- BiInS2Te in Imm2, pressurized to 4 GPa: HSE06@PBE computed bandgap 0.94 eV
- rock-salt MgTe, +2% axial strain along [111] at fixed cross-section: GW (G0W0@PBEsol) computed bandgap 1.11 eV; vs experimental value: unstrained MgTe (F-43m): band gap = 3.6 eV
- Bi2RuAlO6 in Pmm2: DFT-PBE computed bandgap 0.00 eV
- K4Br3Cl in Pm-3m: HSEsol computed bandgap 5.53 eV
- FeTe, 2D sheet: HSEsol computed bandgap 0.00 eV
- Ga4Al2P5As in Pmm2, uniaxial [010] strain of -1.5%: optB88-vdW computed bandgap 1.38 eV
- Pb2ZrSnO6 in R3m, pressurized to 5 GPa: HSE06@PBE computed bandgap 4.06 eV
- Ge4SSe3 in Pm: HSE06@PBE computed bandgap 1.34 eV; vs experimental value: GeS0.25Se0.75 (alloy, Pnma): band gap = 1.27 eV (nanostructure, diffuse reflectance)